Crystal, Space group, System, Theory, Electron affinity (EA) [eV], expt.
manganese sulfate, "Cmcm, No. 63", "(110)-oriented surface, O termination above S and 2 O, from the bulk band edges", HSE06, 4.14, -
Ni4BaO8, "R-3m, No. 166", "(01-12)-oriented surface, O termination above O and 2 Ni, from the bulk band edges", r2SCAN, 5.97, -
In2Cu2SeS3, "C2, No. 5", "(110)-oriented surface, Se termination above In, from the bulk band edges", HSE06, 4.54, -
Au2BaGeS4, "C2221, No. 20", "(001)-oriented surface, half a layer of Ba termination above S, from the bulk band edges", r2SCAN, 2.59, -
silver manganese phosphate, "P-1, No. 2", "(001)-oriented surface, O termination above P, from the bulk band edges", HSE06, 4.04, -
Sc2GeO5, "C2/c, No. 15", "(001)-oriented surface, half a layer of O termination above GeO, Sc, half a layer of O and O, from the bulk band edges", HSE06, 2.74, -
δ′-strontium metasilicate, -, "(100)-oriented surface, O termination above O and Si, from the bulk band edges", HSE06, 1.56, -
BiCa2Na3O6, "Fddd, No. 70", "(001)-oriented surface, Na termination above CaO2, from the bulk band edges", r2SCAN, 2.33, -
TeO2, C2/c, "(010) surface, ending in Te over 2 O, from the bulk band edges", r2SCAN+rVV10, 2.34, -
K2NaNiF6, I4/mmm, "(110) surface, ending in half a plane of K over F, from the bulk band edges", HSE06, 3.77, -
CuNa2F4, "P21/c, No. 14", "(10-2)-oriented surface, Na termination above F, from the bulk band edges", HSE06, 2.13, -
MoSi2O6, "C2/c, No. 15", "(110)-oriented surface, O termination above MoO, from the bulk band edges", r2SCAN+U, 4.18, -
HfCa6O8, "Fm-3m, No. 225", "(210)-oriented surface, O termination above Ca2HfO2, from the bulk band edges", r2SCAN, 0.69, -
HgBa2S3, "Pnma, No. 62", "(001)-oriented surface, Ba termination above S, from the bulk band edges", HSE06, 2.39, -
zirconium diselenide, "R-3m, No. 166", "(0001)-oriented surface, Se termination above Zr, from the bulk band edges", HSE06, 5.23, "ZrSe2 (P-3m1): electron affinity = 5.02 eV ((001) face, photoemission threshold minus known band gap)"
β-calcium nitride, -, "(01-12)-oriented surface, Ca termination above N, from the bulk band edges", r2SCAN, 1.86, -
indium telluride chloride, "P21/c, No. 14", "(010)-oriented surface, Cl termination above In, from the bulk band edges", HSE06, 4.79, -
Zn3TeS2, "Cc, No. 9", "(101)-oriented surface, Zn termination above ZnTeS2, from the bulk band edges", HSE06, 3.53, -
Ag3InP2O8, "C2/m, No. 12", "(110)-oriented surface, AgO (out of AgPO) termination above P (out of AgPO) and 2 O, from the bulk band edges", r2SCAN, 4.80, -
Al2Cu2SeS3, "C2, No. 5", "(110)-oriented surface, Cu termination above S and Cu, from the bulk band edges", HSE06, 3.20, -
lead selenide, "Cmcm, No. 63", "(001)-oriented surface, PbSe termination above PbSe, from the bulk band edges", r2SCAN+rVV10, 3.78, PbSe (Fm-3m): electron affinity = 4.2 eV
Mg3Sn2O7, Cmc21, "(110) surface, ending in O over Sn, from the bulk band edges", r2SCAN, 4.12, -
stibnite antimony trisulfide, "Pnma, No. 62", "(201)-oriented surface, half a layer of S termination above S (out of SbS), Sb (out of SbS), Sb and S, from the bulk band edges", HSE06, 4.27, -
Ti2Ag2P2S11, "Pnma, No. 62", "(101)-oriented surface, 2 S termination above AgS, from the bulk band edges", HSE06, 4.69, -